DFT results

r²SCAN predicts that Ta3NbCo4Si4 [P-43m] has an E_f of -0.62 eV/atom.
HSE06+D3 predicts that GeCl3 [R-3] has a calculated band gap of 4.88 eV.
GGA-PBEsol gives NbTe4 [P4/mcc] a mean atomic volume of 28.6 Å^3/atom. In experiments on it, the volume is 27.67 Å³/atom (diffraction).
GGA-PBEsol gives Ba2Zn4Al2SiGe [Amm2] (-1.5% uniaxial strain along [001]) a mean atomic volume of 20.9 Å^3/atom.
AM05 predicts that SrPtAs [P63/mmc] has an E_f of -0.97 eV/atom.
SCAN+rVV10 predicts that LaPd2Al [R-3m] has an E_f of -0.99 eV/atom.
OFR2 gives HfNbMo2 [P4/mmm] an electronic DOS in a window of about ±0.2 eV centered on the Fermi energy of 1.118 states/eV per atom and a Fermi-surface average of vF of 4.674 10⁵ m/s.
GGA-PBEsol predicts that BeZnGeTe4 [I-4] (remark: without LO-TO splitting) has a highest optical phonon frequency at Γ of 458 1/cm.